Calculated properties

Q: What does HSE06 give for Zn8Mg2Se8TeS in C2, #5?
A: The ΔE_mix vs. Imm2 MgZn4Se4Te and Imm2 MgZn4Se4S is 1.198 meV atom⁻¹.

Q: What does HISS give for ordered Hf0.6Ti0.4N(110) surface in I4/mmm, #139 (8.8 Å film) (remark: doubtful: it includes the strain energy of another functional's geometry)?
A: The specific surface energy is 1.60 J m⁻².

Task: estimate the HISS result for Zn2Lu(110) surface in Imma, #74 (3.7 Å film).
Answer: calculated E_gap 0.00 eV

Q: What does SG4 give for GaAu2BaGe in Cmme, #67?
A: The density of states N(E) averaged over approximately EF ± 0.4 eV is 0.504 states/eV per atom.

Q: What does Stillinger-Weber (force field) give for Zn6Cd2SeSTe6 in Cm, #8?
A: The B0 is 54 GPa.

Q: What does r2SCAN give for the Co_P^0 defect in CoPSe in P213, #198 (48-atom cell, from the pure elements)?
A: The formation enthalpy is 3.18 eV.

Q: What does r2SCAN give for BaMg5Ga2 in Immm?
A: The density of states N(E) averaged over approximately EF ± 0.2 eV is 0.391 states/eV per atom.

Q: What does r2SCAN give for a neutral Cu vacancy in Co4NiCu in P-6 (36-atom cell)?
A: The mean outward relaxation of the nearest neighbours around the defect is -0.040 angstrom and the maximum atomic displacement in the host lattice is 0.052 angstrom.

As measured, Rh5Ge3 (Pbam) has a = 5.42, b = 10.32, c = 3.96 Å (cell quoted from ICSD 42776, on the paper's own axes) and a density of 10.6 g/cm³ (experimental, not X-ray).
Q: What does r2SCAN give for Rh5Ge3 in Pbam, #55?
A: The unit-cell parameter a is 5.480 angstrom, the lattice parameter b is 10.49 angstrom, the lattice parameter c is 3.947 angstrom, the density ρ is 10.72 g cm⁻³, the mean nearest-neighbour distance is 2.430 angstrom and the minimum nearest-neighbour distance is 2.398 angstrom.

Task: estimate the PBEsol result for FeCoScGe2(100) surface in I-4m2, #119 (3.9 Å film).
Answer: vacuum work function 4.37 eV

Task: estimate the r2SCAN result for Zn2PdCo(110) surface in P4/mmm, #123 (4.1 Å film).
Answer: mean nearest-neighbour distance 2.469 angstrom, separation of the film's two opposite outermost atomic planes 2.677 angstrom and minimum nearest-neighbour distance 2.399 angstrom

Q: What does HSE06 give for IrK2Cl2Br4 in C2/m, #12?
A: The maximum site-projected spin moment is 0.669 μ_B.

Q: What does vdW-DF3-opt2 give for the W_Ta defect (site 1 of 2) in SnTa4C2As in P-6m2, #187 (1 in 16)?
A: The density of states N(E) averaged over approximately EF ± 0.4 eV is 0.398 states/eV per atom.

Q: What does HLE16 give for GaAlY2O6 in P21/c, #14?
A: The average electron effective mass is 0.67 m_0.

Q: What does HSE12s give for a sheet of GeI2 in P-3m1 (1 layer)?
A: The E_vac − E_CBM is 3.58 eV.

Task: estimate the PBEsol result for CeLi3Sb2(10-10) surface in P-3m1, #164 (7.9 Å film).
Answer: maximum site-projected spin moment 0.855 μ_B

Task: estimate the HSE06 result for Hf substituting for Zn in spinel ZnGa2O4 in Fd-3m (12.5% Hf).
Answer: calculated widest DOS gap near the Fermi level EF 3.844 eV and calculated energy separation between the highest filled and lowest empty states 0.000 eV

Q: What does r2SCAN give for CuRu3Ta2Ti2 in R3m, #160?
A: The density of states N(E) averaged over approximately EF ± 0.2 eV is 0.541 states/eV per atom.

Q: What does LDA give for In4ZnMg3As4Se4 in R3m, #160 (remark: doubtful: it includes the strain energy of another functional's geometry)?
A: The E_form is -0.59 eV atom⁻¹.

Task: estimate the BEEF-vdW result for Cs2ThI2Br4 in I4/mmm (remark: doubtful).
Answer: directionally averaged hole effective mass (harmonic mean) 1.557 m_0

Q: What does r2SCAN+D3(BJ)-ATM give for the V_As^0 defect in CuBaAsS4 in I-4, #82 (28-atom cell, from the pure elements)?
A: The formation enthalpy is 2.66 eV.

Q: What does PBEsol give for a (001) film of Ir6NiGa5 (about 13 Å thick ({110} on the underlying cubic axes), with In for the outermost Ga)?
A: The density of states N(E) averaged over approximately EF ± 0.2 eV is 0.604 states/eV per atom, the DOS spin polarization near EF is -4.18 % and the maximum site-projected spin moment is 0.361 μ_B.

Task: estimate the LDA result for the V_Ir^0 defect in Ir2MoTa in P4/mmm, #123 (32-atom cell).
Answer: density of states N(E) averaged over approximately EF ± 0.4 eV 0.795 states/eV per atom

Q: What does mTASK give for SnF3 in Fm-3m, #225?
A: The calculated minimum direct band gap is 5.325 eV.

Q: What does M06 give for GaCd2NO2 in Cmc21, #36?
A: The calculated E_gap is 1.91 eV.

Q: What does r2SCAN+D3(BJ) give for AgRuZrSc(110) surface in P4mm, #99 (4.5 Å film)?
A: The specific surface energy is 1.70 J m⁻².

Q: What does AM05 give for the Au_Pd defect in PdCa3Ba in I4mm, #107 (1 in 5) (remark: doubtful: it includes the strain energy of another functional's geometry)?
A: The energy of substitution is -0.26 eV.

Task: estimate the PBEsol+DMFT result for the Sn_Cr defect (site 2 of 4) in MoWCr2N4 in P3m1, #156 (8.33% Sn).
Answer: largest lasting magnetic moment of any d shell in the paramagnetic regime 1.145 μ_B and maximum instantaneous local moment of a d shell 2.253 μ_B

Task: estimate the r2SCAN result for the Zn_Ga^0 defect (4-fold site) in Ga5ZnO8 in I-4m2, #119 (28-atom cell, from the pure elements).
Answer: formation enthalpy -1.76 eV

Q: What does HSE06 give for Hg2SiGeO6 in R-3, #148?
A: The E_form is -1.25 eV atom⁻¹.

Task: estimate the r2SCAN result for a 2D sheet of Ta2MnF12.
Answer: unit-cell parameter a 5.149 angstrom, lattice parameter b 5.534 angstrom and thickness t measured between outermost atomic centres 7.539 angstrom

Q: What does WC give for the (101) surface plane of tetra-auricupride (CuAu) (15.5 Å film) (remark: doubtful: it includes the strain energy of another functional's geometry)?
A: The specific surface energy is 1.45 J m⁻².